Simulation summary

calcium titanium oxide (CaTi₄O₈) (P1̄), (001) facet / r²SCAN+U+rVV10 (remark: may be polar) / γ_surf 0.90 J m-2
double perovskite CaBa₂TeO₆ / r²SCAN / donor level depth EC − ED (hydrogenic model) 35.88 meV / effective donor Bohr radius aD 11.8 angstrom / static permittivity εs in the screened Coulomb potential of a point charge 17.1
Zn3Al4O9 (C2/c) / HSE06 / calculated band-gap energy 5.17 eV
Cd₂Ca₃As₂Se₂ (R3̄m) / G0W0 from r²SCAN (with r²SCAN's spin-orbit coupling added) / calculated direct QP gap (G₀W₀+SOC) 2.07 eV / calculated minimum direct gap minus fundamental gap from G0W0 with spin-orbit coupling 0.01 eV
LiPN₂ (I4̄2d) / r²SCAN+rVV10 / V/N 9.2 Å3/atom [experiment: volume 9.31 Å³/atom (diffraction)]
gold rhenium nitride (AuReN₂) (P6̄m2) / r²SCAN / formation energy per atom -0.04 eV atom⁻¹
Be2GaSi2N5 (Cc) / r²SCAN / net magnetization 0.00 μ_B/atom
manganese germanide (Mn₁₁Ge₈) (Pnma), Hᵢ center / r²SCAN / binding energy of an extra hydrogen atom to the host lattice 0.15 eV / volume change on inserting one H atom 2.6 Å3 / ΔM_tot of the cell on adding one H atom -0.01 Bohr magnetons / net magnetic moment reduction caused by one added H atom 0.01 Bohr magnetons